DFT results

compound & space group & system & functional & volume [Å³/atom] & measured \\
\hline
HfSSe & C2/m, #12 & at 3 GPa & PBE+D3(BJ) & 21.5 & - \\
Pd4SiGe3 & I4mm & -1.6% uniaxial strain along [100] & PBE & 15.6 & - \\
Re₂W₂Se₇Te & Pm, #6 & - & r2SCAN+D3(BJ) & 20.9 & - \\
BiAgO₂ & R3̄m, #166 & - & PET-MAD-S 1.6 (machine-learned potential) & 18.4 & - \\
NbTi₂CN₂ & Amm2, #38 & +1% biaxial strain in the (100) plane & r2SCAN & 10.3 & - \\
FeCuK₂H₆ & P4/mmm, #123 & - & PBE & 11.3 & - \\
hcp Zn & - & - & LDA & 13.6 & volume 15.21 Å³/atom (diffraction) \\
half-Heusler SnNiTi & - & +0.75% biaxial strain in the (001) plane & rev-vdW-DF2 & 17.8 & unstrained SnNiTi (F-43m): volume 17.47 Å³/atom (diffraction) \\
Co₈Ba₃B₆ & Fmmm, #69 & - & PBE & 12.6 & - \\
InScN₂ & Pna2₁, #33 & - & PET-OMAD-S (machine-learned potential) & 14.8 & - \\
CuAu-ordered GaInP₂ & - & - & PBEsol & 22.9 & - \\
Ca2SrSnF8 & P4mm & - & SevenNet-0+D3(BJ) (machine-learned potential) & 15.3 & - \\
Ti₃SrBa₂O₉ & Cmmm, #65 & - & SevenNet-l3i5 (machine-learned potential) & 12.8 & - \\
CaMg₂AsBi & P3m1, #156 & - & LDA & 25.3 & - \\
Sn2Ge3Si3 & P3m1 & - & MACE-MPA-0 (machine-learned potential) & 25.0 & - \\
NiPtS₂ & Pmmm, #47 & -1.5% biaxial strain in the (001) plane & PBE & 17.3 & - \\
Ni₄TbB & P6/mmm, #191 & - & PBE & 12.4 & - \\
Sr2SbVO6 & Pm & +2% uniaxial strain along [100] & PBE & 16.4 & - \\
Pb₅Ge₁₁ & P3m1, #156 & - & PET-OMat-S (machine-learned potential) & 29.9 & - \\
InGaAlAs3 & Cm & - & PBE & 25.5 & - \\
BiGaS2Te & Imm2 & - & r2SCAN & 33.2 & - \\
w-BN & - & at 8 GPa & PET-MAD-S 1.6 (machine-learned potential) & 5.8 & BN (F-43m) at ambient pressure: volume 5.91 Å³/atom (diffraction) \\
Hf₃S₄Se₂ & P3̄m1, #164 & +0.5% biaxial strain in the (0001) plane & SevenNet-0+D3(BJ) (machine-learned potential) & 22.4 & - \\
Bi₂Cu₂PNCl₂ & R3m, #160 & at 1.5 GPa & rVV10 & 20.2 & - \\